First-principles data

Sn(OH)2 (C2/c) by r²SCAN+rVV10 → E_f -1.17 eV per atom; vs expt.: Sn(OH)2 (phase not stated): formation enthalpy = -561.1 kJ/mol (298 K)
CsAgF6 (R-3) by DD-r²SCANH with spin-orbit coupling → theoretical band gap 5.70 eV
tetragonal BeB2Se4 (I-4), start: r²SCAN by GW (G0W0 from r²SCAN) → theoretical band gap 3.33 eV
monoclinic Tl2SeO3 (Cm) by r²SCAN+rVV10 → magnetization M 0.00 μ_B/atom
Li2Mg3Si2 (R3m) by HSE06 → theoretical smallest valence-to-conduction band separation at the same k-point 1.16 eV
monoclinic Na2BeF4 (P2_1/c) by r2SCAN → density ρ 2.57 g cm⁻³, ΔE vs. competing phases -28 meV per atom, cohesive energy E_c 4.60 eV per atom; vs expt.: density = 2.477 g/cm³ (γ', monoclinic, 293 K, pycnometry)
tetragonal MgIn2Te4 (P-42m) by r2SCAN → theoretical Kane parameter E_p for the transition across the lowest direct bandgap 3.82 eV, theoretical blueshift of the optical absorption onset from the electronic band gap 0.21 eV
Nb2VN3 (P-62m) by r2SCAN → density ρ 7.09 g cm⁻³, cohesive energy E_c 6.61 eV per atom, total density of states (TDOS) at E_F 0.201 per eV per atom
LaNiBN (P4/nmm) by r²SCAN+rVV10 → E_f -1.08 eV per atom
Na3AsS3 (P213) by r²SCAN+rVV10 → theoretical smallest valence-to-conduction band separation at the same k-point 2.91 eV
Ca2PbI6 (R-3m) by optB86b-vdW → volume per atom 40.6 Å³/atom
orthorhombic KCo4(PO4)3 (Pnnm) by r²SCAN+U → volume per atom 12.3 Å³/atom
rhombohedral Mg4As2Te (R-3m) by r²SCAN+rVV10 → density ρ 3.96 g cm⁻³, cohesive energy E_c 3.10 eV per atom
tetragonal ZrSnTe (P4/nmm) by phonons alone in PBEsol, at 300 K → 300 K mean free path of conduction electrons 15.7 nm
rhombohedral Ba2BiPaO6 (R-3) by r²SCAN, averaged at 300 K → avg. m_h* 1.01 mₑ
KLuS2 (R-3m) by r2SCAN → ε_∞ 4.57
BaSrGa2 (Amm2) by isotropic Eliashberg theory in PBEsol → T_c (isotropic Migdal–Eliashberg) 5.7 K
orthorhombic AgNO2 (Imm2) by r²SCAN+rVV10 → volume per atom 12.8 Å³/atom; vs expt.: volume = 14.10 Å³/atom (diffraction)
orthorhombic Tb2CdTl3 (Cmmm) by PBEsol → E_f -0.35 eV per atom
RbNbMoO6 (Cm) by r2SCAN → magnetization M 0.00 μ_B/atom
LiNbTeS (R3m) by r2SCAN → E_f -1.08 eV per atom
orthorhombic AgInHfS4 (Imma), temperature: 300 by Boltzmann equation in PET-MAD, on a structure that the potential relaxed and DFT didn't → relative coherence contribution to the lattice thermal conductivity at 300 K (BTE, machine-learned potential) 15 %, 4ph share of the total scattering rate of heat-carrying phonons at 300 K (phonon BTE with an ML potential) 11 %, κ-weighted median phonon MFP (MLIP, BTE, 300 K) 18.9 nm
BaNi2P4 (Immm) by r2SCAN → volume per atom 17.6 Å³/atom
tetragonal KNbN2 (I-42d), temperature: 300, bands: hse06, carriers: holes, doping: 19 by derived from HSE06 and from r²SCAN's bands fitted to HSE06's (with spin-orbit coupling) → theoretical band gap including spin-orbit coupling 3.18 eV